Computed values

PBE run on NiCoPtAl3(110) surface (space group P4mm), 6.1 Å slab finished: vacuum work function = 4.82 eV
r2SCAN run on PbSi4C5 (space group I-4), neutral Si_i, 30 atoms per supercell, pure elements as reference (remark: doubtful: it includes the strain energy of another functional's geometry) finished: defect formation energy = 8.30 eV
HSE06@PBE run on ordered GeS0.5Se0.5 (space group Pmc21), two-dimensional crystal, 1 ML finished: CBM depth below vacuum = 3.09 eV
rev-vdW-DF2 run on Nb3As (space group Pm-3n) finished: mean density of states in a window of roughly ±0.4 eV centred on EF = 0.554 states/eV per atom
HSE06 run on chalcostibite CuSbS2(010) surface (space group Pnma), 9.6 Å slab finished: CBM depth below vacuum = 4.26 eV [experiment: CuSbS2 (Pnma): electron affinity = 3.43 eV (XPS)]
PW91 run on SnGeTeSe (space group Cm) (remark: doubtful: it includes the strain energy of another functional's geometry) finished: energy of mixing ΔE_mix (reference states: SnGeTe2 and SnGeSe2, both in space group Cm) = 12.05 meV per atom
PBE0@PBE run on GaAlO3 (space group Cm), N_O (next to 3 Ga), 8.33% N-doped (remark: doubtful) finished: calculated widest band gap in the vicinity of the Fermi level = 3.542 eV [experiment: GaAlO3 (alloy, R-3c): band gap = 6.45 eV (film, XPS energy-loss onset)]
PBE+D3(BJ) run on Ca2SbBr (space group P-6m2), (11-20) surface, 10.6 Å film finished: CBM depth below vacuum = 3.20 eV
SevenNet-l3i5+D3(BJ) (machine-learned potential) run on HfZrGeSiO8 (space group Pm) finished: formation energy per atom = -2.74 eV atom⁻¹
r2SCAN run on SrAlGe(11-20) surface (space group P-6m2), 4.3 Å slab finished: mean density of states in a window of roughly ±0.2 eV centred on EF = 0.926 states/eV per atom
PBEsol run on HfNbSeSTe2, Cl_Se in a sheet, 1-in-6 replacement finished: vacuum work function = 4.84 eV
r2SCAN run on LuCo3B2 (space group P6/mmm) finished: mean atomic volume = 10.4 Å^3/atom [experiment: volume = 10.77 Å³/atom (diffraction)]
PBEsol run on Ti3Mo3C2N4 (space group P3m1) finished: mean density of states in a window of roughly ±0.4 eV centred on EF = 0.424 states/eV per atom
LDA run on IrMn (space group P4/mmm), (110) surface, 3.7 Å film finished: net magnetic moment μ = 1.56 Bohr magnetons per atom
PBE run on L12 Fe3Pt(111) surface (space group Pm-3m), 6.5 Å slab finished: vacuum work function = 4.82 eV
MACE-MPA-0 (machine-learned potential) run on InGaSe2 (space group P4/mmm), neutral In vacancy, 32-atom cell, from the pure elements finished: defect formation energy = 0.07 eV
vdW-DF-C09 run on TiPtS2Se2 (space group P-3m1), Ga_Pt, 1-in-4 replacement (remark: doubtful: it includes the strain energy of another functional's geometry) finished: energy of substitution = -0.25 eV
PBE run on orthorhombic PtSi (space group Pnma) (remark: doubtful: it includes the strain energy of another functional's geometry) finished: formation energy per atom = -0.66 eV atom⁻¹ [experiment: formation enthalpy = -120 kJ/mol (298.15 K)]
r2SCAN+rVV10 run on TaMoSe4 (space group P-6m2) finished: mean density of states in a window of roughly ±0.4 eV centred on EF = 0.341 states/eV per atom
PW91 run on InGaPAs(100) surface (space group Pmn21), 8.3 Å slab finished: CBM depth below vacuum = 3.98 eV
PBE run on EuAl2Ga2 (space group I4/mmm) finished: mean density of states in a window of roughly ±0.4 eV centred on EF = 0.768 states/eV per atom, spin polarisation in the vicinity of the Fermi level = 52.20 %, maximum local spin moment = 6.550 μB
HSE06@PBE run on Mg3CdZn2O6 (space group P1) finished: calculated widest band gap in the vicinity of the Fermi level = 3.159 eV, calculated energy of the lowest unoccupied state relative to the highest occupied state = 3.159 eV
PET-OMat-S (machine-learned potential) run on Sc2GaN3 (space group Cmc21) finished: formation energy per atom = -1.31 eV atom⁻¹
r2SCAN run on IrTe2 (space group C2/m) finished: mean density of states in a window of roughly ±0.2 eV centred on EF = 0.176 states/eV per atom